- Ra₃SnSe₃S (Cmc2₁): r²SCAN+rVV10 volume 34 Å³/atom
- Tl2Si2O7 (C2/m): r2SCAN meta-GGA volume 13 Å³/atom
- CaGaCl₃ (R3̄): vdW-DF3-opt2 volume 29 Å³/atom
- Zr₃Re₃Si₂P (P6̄2m): r2SCAN meta-GGA volume 16 Å³/atom
- LiWO₂(PO₄) (P1): r2SCAN meta-GGA volume 11 Å³/atom
- L12 FePd₃ (Pm3̄m): r2SCAN meta-GGA volume 14 Å³/atom
- Rb₂AgBi (Cmcm): r2SCAN meta-GGA volume 40 Å³/atom
- Cu₂C₆N₅H₄Br (Cc): r²SCAN+rVV10 volume 11 Å³/atom; vs expt.: volume = 11.77 Å³/atom (293 K, diffraction)
- RbHgGeF6 (C2/m): HSE06 hybrid DFT volume 18 Å³/atom
- ordered TlI₁.₅Br₀.₅ (P4/nmm): r²SCAN+rVV10 volume 40 Å³/atom
- BiNbO4 (I41/a): HSE06 hybrid DFT volume 13 Å³/atom; vs expt.: BiNbO4 (P-1): volume = 13.55 Å³/atom (diffraction)
- Mg₃Ag (Fm3̄m): r2SCAN meta-GGA volume 20 Å³/atom
- Li₂TlAlS₄ (I4̄): HSE06 hybrid DFT volume 22 Å³/atom
- ordered Zr₀.₅Ti₀.₅S₂ (P2/m): r²SCAN+D4 volume 21 Å³/atom
- Ca₂MgAl₂ (Immm): r2SCAN meta-GGA volume 27 Å³/atom
- Cs₂LiGaF₆ (R3m): r2SCAN meta-GGA volume 16 Å³/atom; vs expt.: Cs2LiGaF6 (P-3m1): volume = 17.20 Å³/atom (diffraction)
- Na₂BaCu₃P₃ (P6̄m2): r²SCAN+rVV10 volume 20 Å³/atom
- ZrSCl (Cmcm): r²SCAN+rVV10 volume 23 Å³/atom
- Na₂TeI₂Cl₄ (Pnnm): r²SCAN+rVV10 volume 32 Å³/atom
- RbCu₄S₃ (Cmcm): r²SCAN+rVV10 volume 19 Å³/atom
- Li4MoPtSi2 (P-4m2): r2SCAN meta-GGA volume 14 Å³/atom
- Li₄CdSb₂ (R3m): r²SCAN+rVV10 volume 20 Å³/atom
- Sr2Pd18Sb3P7 (P3m1): r2SCAN meta-GGA volume 18 Å³/atom
- Ta2SiNS4 (P-3m1): r²SCAN+rVV10 volume 17 Å³/atom
- TaSeS₂ (P2₁/m): vdW-DF3-opt2 volume 19 Å³/atom
- RbNbBr₂Cl₄ (P1̄): DFT (PBEsol) volume 29 Å³/atom
- geikielite (MgTiO₃) (R3̄): HSE06 hybrid DFT volume 10 Å³/atom; vs expt.: volume = 10.26 Å³/atom (diffraction)
- Rb₂MgGeCl₆ (P2₁): r²SCAN+rVV10 volume 26 Å³/atom
- Th₂SiO₆ (C2): r²SCAN+rVV10 volume 13 Å³/atom
- Sc₂ZrIn (P4/mmm): r2SCAN meta-GGA volume 23 Å³/atom
- NaIn(CO₃)₂ (P2₁/c): r2SCAN meta-GGA volume 11 Å³/atom
- Na₂MgSnS₄ (I4̄2m): r2SCAN meta-GGA volume 26 Å³/atom